DFT results

Calculations on a sheet of TaWTe4 with DFT-PBE yield a work function of 4.89 eV.
With DFT-r2SCAN, we obtain for InGaSb2 (space group R-3m) a ΔEf of 0.01 eV per atom.
Calculations on indium sodium oxide (In3Na5O4) (space group Cmmm) (at 5 GPa) with DFT-PBE yield a V/N of 16.0 Å^3/atom.
With PBE+D3(BJ), we obtain for WMoSe4 (space group P-6m2) (+1.6% biaxial strain in the (0001) plane) a unit-cell parameter a of 3.332 Å, a c lattice constant of 12.68 Å, a density ρ of 8.114 g/cm3, a mean distance to the closest neighbouring atom of 2.542 Å, a shortest center-to-vertex distance in the W coordination polyhedron of 2.546 Å and a longest center-to-vertex distance in the W coordination polyhedron of 2.546 Å.
With PET-OMAD-S (machine-learned potential), we obtain for indium bismuth telluride (InBiTe) (space group P3m1) a V/N of 30.6 Å^3/atom.
With DFT-PBEsol, we obtain for Hf2V2CN3 (space group C2/m) a V/N of 10.2 Å^3/atom.
Calculations on CsCl-type InRh (space group Pm-3m) with DFT-r2SCAN (remark: without LO-TO splitting) yield a highest phonon wavenumber at q = 0 (without LO–TO splitting) of 176 1/cm.
Calculations on intermetallic Ru6PtNi (space group P-6m2) with DFT-PBEsol yield a density ρ of 13.51 g/cm3, a mean distance to the closest neighbouring atom of 2.619 Å, a unit-cell parameter a of 5.361 Å, a c lattice constant of 4.248 Å and an avg. NN distance at the Ru site (12 neighbors) of 2.656 Å.
With LAK, we obtain for CrNbS2O10 (space group P4) a magnetic moment per atom of 0.16 Bohr magnetons per atom.
Calculations on zirconium titanium nitride (ZrTi2N3) (space group I4/mmm) (-4.5% uniaxial strain along [100]) with MACE-MPA-0 (machine-learned potential) yield a strain energy per atom of 23.75 meV atom⁻¹ and a uniaxial stress (+ tensile, − compressive) of -16.21 GPa.
With PBE+U, we obtain for FeRh2O4 (space group I41/amd) a ΔEf of -1.25 eV per atom.
Calculations on scandium calcium sulfide (Sc2CaS4) (space group Fd-3m) with PET-OMAD-S+D3(BJ) (machine-learned potential) yield a min. optical phonon freq. at Γ (imag. as negative) of 79.21 1/cm.
With PET-MAD-S 1.6 (machine-learned potential), we obtain for TiSiSe2 (space group Pmm2) (remark: doubtful: it includes the strain energy of another functional's geometry) a ΔEf of -0.50 eV per atom.
Calculations on B1 ZnO with MACE-MPA-0 (machine-learned potential) yield a V/N of 10.2 Å^3/atom. In the lab, ZnO (P63mc) shows a volume of 11.80 Å³/atom (diffraction).
With DFT-PBEsol, we obtain for H2MnFeO4 (space group Pmc21) (-1% uniaxial strain along [010]) a magnetic moment per atom of 0.13 Bohr magnetons per atom.
Calculations on Li8GeO6 (space group R-3) (+1.6% biaxial strain in the (0001) plane) with GLLB-SC yield an electron band mass of 0.73 m_0.
Calculations on strontium copper oxide (SrCu2O2) (space group I41/amd) with DFT-PBE yield a V/N of 15.2 Å^3/atom.
With PBE+D2, we obtain for Al4Se3S (space group P3m1) a calculated smallest direct gap of 2.192 eV.
With PET-OMat-S (machine-learned potential), we obtain for intermetallic Y2CoAg (space group P4/mmm) a compression modulus of 71 GPa.
With DFT (LDA), we obtain for half-Heusler ScNiBi a calculated bandgap energy of 0.19 eV.
With DFT-r2SCAN, we obtain for yttrium indium nitride (YIn2N3) (space group C2/c) (-1.5% biaxial strain in the (001) plane) a V/N of 13.1 Å^3/atom.
Calculations on Ge3Si (space group P-4m2) (+2% uniaxial strain along [001], other dimensions held) with GFN1-xTB (tight binding) yield a strain energy per atom of 3.115 meV atom⁻¹ and a uniaxial stress (+ tensile, − compressive) of 2.082 GPa.
With optB86b-vdW, we obtain for cadmium copper oxide (CdCuO2) (space group R3m) a D(E) averaged from about 0.2 eV below to about 0.2 eV above EF of 0.800 states/eV per atom, a Fermi-surface average of vF of 1.932 10⁵ m/s and a largest atomic spin magnetic moment of 0.000 Bohr magnetons.
Calculations on CrBr2 (space group P-3m1) with DFT-r2SCAN yield a D(E) averaged from about 0.2 eV below to about 0.2 eV above EF of 1.269 states/eV per atom, a Fermi-surface average of vF of 1.329 10⁵ m/s, a spin polarization near the Fermi level of 100 % and a largest atomic spin magnetic moment of 3.826 Bohr magnetons.